DFT results

FeRu in Fd-3m, (001) surface, 5.5 Å film
functional: optB88-vdW
remark: not the ground state
surface energy: 2.92 J/m²

Sc6B2TlSn in Fm-3m, No. 225
functional: r²SCAN
remark: doubtful: differences from other cells or methods may come from unequal k-meshes, smearings or other settings
highest Γ-point phonon frequency of the simulation cell: 552.8 cm^-1

SbI3F8 in P-1
functional: r²SCAN+D3(BJ)-ATM
formation energy: -1.79 eV per atom

ordered InSe0.75S0.25 in P3m1, No. 156, V_Se^{0} (site 2 of 3), 32-atom supercell
functional: PBE+D3(BJ)
average displacement of first-nearest-neighbor atoms away from the defect site: -0.268 Å
displacement d_max of the most displaced host atom: 0.274 Å

Se2S7 in P1
functional: HSE06@PBE
computed largest gap near EF: 2.303 eV
computed electronic gap between occupied and empty levels: 2.303 eV

ordered W0.5Mo0.5O3 in P4mm, No. 99, Nb_W, 1/4 substitution
functional: PBEsol
a: 5.319 Å
unit-cell parameter c: 3.988 Å
⟨d⟩ from the doped site to its 5 NNs: 1.930 Å
change in cell volume per atom: 1.168 %

ScCuS2 in P3m1, No. 156, (11-20) surface, 5.6 Å thick layer
functional: PBE
computed E_gap: 0.94 eV
measured: bulk ScCuS2 (P3m1): band gap = 2.05 eV (powder, diffuse reflection spectroscopy)

TaFeP in Pnma, (010) surface, 7.1 Å film
functional: LDA
remark: doubtful
computed E_gap: 0.00 eV